DFT results

ordered Si0.75Ge0.25 (P-4m2, tetragonal)
functional: WC
G_Hill: 58.80 GPa
Young's modulus (Voigt–Reuss–Hill average): 144.3 GPa
elastic tensor component C11: 174.5 GPa
elastic tensor component C12: 32.17 GPa
elastic tensor component C13: 58.38 GPa
elastic tensor component C33: 146.6 GPa

B2 CoFe (Pm-3m), (110) surface, 11.9 Å film
functional: WC
remark: doubtful: it includes the strain energy of another functional's geometry
surface formation energy: 2.61 J/m²

Pb2NbTiO6 (P4/mmm), Bi substituting for Ti, 1 in 4
functional: DFT-LDA
substitution energy E_sub: 7.86 eV

NbO4V(100) (P-421m, tetragonal), t_film = 7.1 Å
functional: RPBE
magnetic moment: 0.33 Bohr magnetons per atom

full-Heusler MnNi2Sn(110), t_film = 6.3 Å
functional: GGA-PBEsol
D(E) averaged from about 0.2 eV below to about 0.2 eV above EF: 0.588 states/eV per atom
degree of spin polarisation around EF: -18.09 %
maximum atom-resolved spin moment: 3.666 Bohr magnetons

N2SiZn (R3m, rhombohedral), neutral Zn-site vacancy, 28-atom host supercell
functional: HSEsol
remark: doubtful
computed largest energy gap near the Fermi level: 1.127 eV

PbS3Zr(010) (Pnma, orthorhombic), t_film = 3.7 Å
functional: HSE06@PBE
computed band gap Eg: 3.25 eV

GaAlSb2 (R3m), neutral Sb-on-Al antisite, 28-atom cell
functional: mBJ
computed largest energy gap near the Fermi level: 0.731 eV
computed HOMO-LUMO gap: 0.000 eV

rocksalt BrNa(001) (Fm-3m, cubic), t_film = 5.9 Å
functional: PBE+D3
electron affinity (EA): 2.12 eV
experiment: BrNa (Fm-3m): electron affinity = 0.4 eV (experimental parameter quoted from the review by Poole et al.)

Ge2Sc2Se2Te3(010) (Cm, monoclinic), t_film = 5.7 Å
functional: GGA-PBE
ionization potential: 4.70 eV

ordered Hg0.4Zn0.6S(11-20) (R3m, rhombohedral), t_film = 5.9 Å
functional: PET-OMat-S (machine-learned potential)
surface formation energy: 0.25 J/m²

rocksalt ClLi(110), t_film = 9.0 Å
functional: PBE+D3
computed direct gap Eg,dir: 5.106 eV
experiment: bulk ClLi (Fm-3m): band gap = 9.4 eV